H2ZnSiO4 (Pm, #6), at the lattice parameters of H2CdSiO4 / GGA-PBE / calculated electronic band gap 2.5 eV
AgInW2O8 (P2/c, #13), (001)-plane biaxial strain: -2.4% / GGA-PBEsol / calculated electronic band gap 1.7 eV [observed: AgInW2O8 (P2/c): band gap = 3.12 eV (nanostructure, UV-vis diffuse reflectance)]
BAl3As4 (P-43m, #215) / HSE06@PBE / calculated electronic band gap 1.3 eV
CdSn5S6 (Pm, #6) / rVV10 / calculated electronic band gap 0.6 eV
zinc-blende SiGe (F-43m) / revTPSS / calculated electronic band gap 0.5 eV [observed: Si0.5Ge0.5 (alloy, amorphous): optical gap = 1.43 eV (film, hydrogenated a-Si,Ge:H, about 50 at.% Ge, magnetron sputtered, Tauc plot)]
HfZr3O8 (P2, #3) / r²SCAN / calculated electronic band gap 4.8 eV
Ta2NbVO10 (Pm, #6) / HSE06 / calculated electronic band gap 2.9 eV
PtAl3 (R-3m, #166) / AM05 / calculated electronic band gap 0.0 eV
Ge4S2SeTe (Pm), -2% biaxial strain in the (001) plane / HSE06@PBE (remark: doubtful: the step to a band edge, which was taken from another method's bands, may not hold here) / calculated electronic band gap 0.2 eV
LaSc2F9 (Cmmm, #65) / GGA-PBE / calculated electronic band gap 5.8 eV
ZnHfH6 (R-3m, #166), at 20 GPa / GGA-PBEsol / calculated electronic band gap 0.0 eV
SnO2 (P3221), at 16 GPa / r²SCAN / calculated electronic band gap 0.6 eV [observed: SnO2 (rutile, P42/mnm) at ambient pressure: band gap = 3.7 eV]
cubic Ba2BiTaO6 (Fm-3m), +1.6% biaxial strain in the (001) plane / GW (G0W0 from PBE) / calculated electronic band gap 3.6 eV [observed: Ba2BiTaO6 (R-3): band gap = 3.2 eV (film, 40 nm, optical absorption)]
Fe2PdZn (P4/mmm, #123) / GGA-PBE (remark: not the ground state) / calculated electronic band gap 0.0 eV
Li2SnPbI6 (P4/m) / HSE06@PBE / calculated electronic band gap 1.5 eV
InGaTe2 (R3m, #160) / LDA (remark: doubtful: the gap is so narrow that the bands may be crossed or inverted) / calculated electronic band gap 0.0 eV
ZrLi (P4/nmm, #129) / LDA (VWN) / calculated electronic band gap 0.0 eV
MnCoF4 (Cmmm, #65), +0.8% [100] uniaxial strain / GGA-PBEsol / calculated electronic band gap 0.0 eV
Mg2AsI (R3m, #160), (0001)-plane biaxial strain: -3% / GGA-PBEsol / calculated electronic band gap 0.7 eV
Mg4SSeTe2 (Pm, #6), at 1.5 GPa / GGA-PBEsol / calculated electronic band gap 2.0 eV
Mn6AlGaC2 (Fm-3m, #225), moments aligned ferromagnetically / r²SCAN / calculated electronic band gap 0.0 eV
Ge3P4 (P6_3/m, #176) / r²SCAN / calculated electronic band gap 0.0 eV
Pb2ZrTiO6 (P4mm, #99) / HSE06 / calculated electronic band gap 3.5 eV
W2Mo2Se3Te5 (P3m1, #156) / HSE06@PBE / calculated electronic band gap 0.9 eV